SeI3Br2 (space group #25) by r2SCAN+rVV10 → mean atomic volume 41.2 A^3/atom
Li2Ba4Cd3As6 (space group Cmcm) by r2SCAN+rVV10 → mean atomic volume 26.7 A^3/atom
Na3As-type trisodium antimonide by r2SCAN+rVV10 → mean atomic volume 28.8 A^3/atom; vs experiment: volume = 29.48 Å³/atom (diffraction)
KCu4S3 (space group #63) by PBE → mean atomic volume 19.5 A^3/atom
KTlWO4 (space group #62) by r2SCAN+rVV10 → mean atomic volume 18.3 A^3/atom
MoTc3AlB4 (space group #25) by HSE06 → mean atomic volume 10.2 A^3/atom
TlNbOF4 (space group #5) by r2SCAN+rVV10 → mean atomic volume 15.5 A^3/atom
aluminum orthovanadate (space group #152) by r2SCAN → mean atomic volume 15.5 A^3/atom
FeSbF6 (space group R-3) by r2SCAN+U → mean atomic volume 15.0 A^3/atom
Ca3Rh2Ge3 (space group #63) by r2SCAN → mean atomic volume 20.8 A^3/atom
actinium oxychloride (space group #129) by r2SCAN+rVV10 → mean atomic volume 21.2 A^3/atom; vs experiment: volume = 21.31 Å³/atom (diffraction)
SrPd2Ag3 (space group #38) by r2SCAN → mean atomic volume 20.2 A^3/atom